ZrNiF6 in R-3, no. 148
functional: r2SCAN
average volume per atom: 16 Å^3/atom

SiTe2 in I-42d, no. 122
functional: LDA
remark: doubtful: it relaxed to a cell whose proportions differ from the given one's by over 8%
average volume per atom: 30 Å^3/atom

TaNb3Pt4 in Fmm2
functional: PBEsol
average volume per atom: 16 Å^3/atom

TaAsO5 in P4/nmm, no. 129, uniaxial [110] strain of -3.6%
functional: PBEsol
average volume per atom: 13 Å^3/atom

L12 TaCo3 in Pm-3m, -0.75% biaxial strain in the (001) plane
functional: SCAN
average volume per atom: 11 Å^3/atom
lab value: unstrained TaCo3 (Pm-3m): volume = 12.36 Å³/atom (diffraction)

ordered InP0.4As0.6 in I-4m2, no. 119
functional: r2SCAN
average volume per atom: 27 Å^3/atom

Cu2CdGeTe2Se2 in C2
functional: PET-OMAD-S (machine-learned potential)
average volume per atom: 25 Å^3/atom

RuIrMn2Y2Ge4 in C222, no. 21
functional: HSE06
average volume per atom: 18 Å^3/atom

NiAs-type CuSn, biaxially strained by +2% in the (0001) plane
functional: PET-MAD-S 1.6 (machine-learned potential)
average volume per atom: 19 Å^3/atom
lab value: unstrained CuSn (P63/mmc): volume = 19.33 Å³/atom (diffraction)

Al2Cu2Pd2TiTa in P-4m2, no. 115
functional: SCAN
average volume per atom: 14 Å^3/atom

InCu4Re in F-43m, no. 216
functional: PET-OMat-S (machine-learned potential)
average volume per atom: 14 Å^3/atom

ZrCaP2 in R-3m, no. 166
functional: r2SCAN+SOC
average volume per atom: 21 Å^3/atom

ordered CdS0.5Te0.25Se0.25 in I-4m2, no. 119
functional: TM
average volume per atom: 22 Å^3/atom

RuWV3Ta in Imm2, no. 44
functional: r2SCAN
average volume per atom: 14 Å^3/atom

ZrBa2GeO6 in P4/mmm, no. 123
functional: MS0
average volume per atom: 14 Å^3/atom

Sn2Rh in I4/mcm, no. 140, biaxially strained by +2% in the (110) plane
functional: HSE06
average volume per atom: 20 Å^3/atom
lab value: unstrained Sn2Rh (I4/mcm): volume = 19.37 Å³/atom (diffraction)

PdCoGe2Si2 in R-3m, no. 166
functional: r2SCAN+rVV10
average volume per atom: 15 Å^3/atom

alpha-SnS
functional: PBEsol
remark: doubtful: it relaxed to a cell whose proportions differ from the given one's by over 8%
average volume per atom: 23 Å^3/atom
lab value: volume = 24.19 Å³/atom (diffraction)

AlBP2 in P3m1, no. 156, uniaxial [1-100] strain of +1%
functional: MS1
average volume per atom: 16 Å^3/atom

AgNCO in Cmcm, no. 63, biaxially strained by -0.8% in the (010) plane
functional: MACE-MPA-0+D3(BJ) (machine-learned potential)
average volume per atom: 15 Å^3/atom

GaSiCN in P3m1, no. 156
functional: PBEsol
average volume per atom: 11 Å^3/atom

KAgC2 in P4/mmm
functional: optB86b-vdW
average volume per atom: 23 Å^3/atom

NbTaHf in I4mm, no. 107
functional: PBEsol
average volume per atom: 19 Å^3/atom

BN in F-43m, no. 216, uniaxial [001] strain of +2.4%
functional: non-SCC DFTB (tight binding)
average volume per atom: 6 Å^3/atom
lab value: unstrained BN (F-43m): volume = 5.91 Å³/atom (diffraction)

MgCd2SeTe2 in C2, no. 5
functional: PBEsol
average volume per atom: 27 Å^3/atom

NaPN2 in Fd-3m, no. 227
functional: PET-OMat-S (machine-learned potential)
average volume per atom: 13 Å^3/atom
lab value: NaPN2 (I-42d): volume = 10.78 Å³/atom (diffraction)

CuPtZr4 in Cmmm, no. 65
functional: HSE06
average volume per atom: 20 Å^3/atom

TiNbGe2 in P2/m, no. 10
functional: r2SCAN+SOC
average volume per atom: 16 Å^3/atom

LiRh2Ti in P4/mmm, no. 123
functional: r2SCAN+rVV10
average volume per atom: 13 Å^3/atom

PbCa2SrTe4 in P2/m, no. 10
functional: PET-MAD-S 1.6 (machine-learned potential)
average volume per atom: 34 Å^3/atom

AlY2N3 in Immm, no. 71
functional: PET-OMat-S+D3(BJ) (machine-learned potential)
average volume per atom: 13 Å^3/atom

GeSi3 in Pmmn, +3% biaxial strain in the (001) plane
functional: MACE-MPA-0 (machine-learned potential)
average volume per atom: 22 Å^3/atom